Simulation summary

Q: What does PBE+D3 give for the (110) surface of rock-salt LiCl [Fm-3m] (12.6 Å film)?
A: The conduction band minimum below the vacuum level is 1.15 eV.

Q: What does HSE06 give for the (010) facet of tin(II) sulfide (SnS) [Pnma, #62] (6.0 Å film)?
A: The conduction band minimum below the vacuum level is 4.11 eV.
Experimentally, SnS (Pnma) has an electron affinity of 3.65 eV (single crystal, 300 K, XPS and IPES).

Task: estimate the PBE result for a (100)-oriented Ga₃In₂As₅ surface [Imm2, #44] (8.4 Å film).
Answer: conduction band minimum below the vacuum level 3.97 eV

Q: What does PBEsol+D3 give for a (010)-oriented orthorhombic cesium lead tribromide surface [Pnma, #62] (9.3 Å film)?
A: The conduction band minimum below the vacuum level is 2.70 eV.

Q: What does rSCAN give for the (100) surface of monoclinic GaAlO3 [C2/m] (11.8 Å film)?
A: The conduction band minimum below the vacuum level is 3.59 eV.

Task: estimate the r2SCAN result for a (0001)-oriented β-tin(IV) nitride surface [P6₃/m, #176] (8.6 Å film).
Answer: conduction band minimum below the vacuum level 5.62 eV

Task: estimate the PBE result for a (010)-oriented BiCdO₂Br surface [P2₁/m, #11] (8.4 Å film).
Answer: conduction band minimum below the vacuum level 3.40 eV

Q: What does HSE06@PBE give for an atomically thin sheet of ZrSSe [P3m1, #156] (5 layers) (remark: doubtful: differences from other cells or methods may come from unequal k-meshes, smearings or other settings)?
A: The conduction band minimum below the vacuum level is 5.02 eV.

Task: estimate the PBE result for the (110) surface of ZnTe [F-43m] (10.9 Å film).
Answer: conduction band minimum below the vacuum level 3.58 eV
Experiment gives ZnTe (F-43m) an electron affinity of 3.53 eV.

Task: estimate the PBE result for a (11-20)-oriented Al₄GaPAs₄ surface [R3m, #160] (6.0 Å film).
Answer: conduction band minimum below the vacuum level 4.97 eV

Task: estimate the PBE+D3(BJ) result for an atomically thin sheet of 3R-tungsten disulphide [R3m, #160] (2 layers) (remark: doubtful).
Answer: conduction band minimum below the vacuum level 3.80 eV

Q: What does PBEsol give for a (100)-oriented SnSiO₄ surface [Pmn2₁, #31] (4.4 Å film)?
A: The conduction band minimum below the vacuum level is 6.82 eV.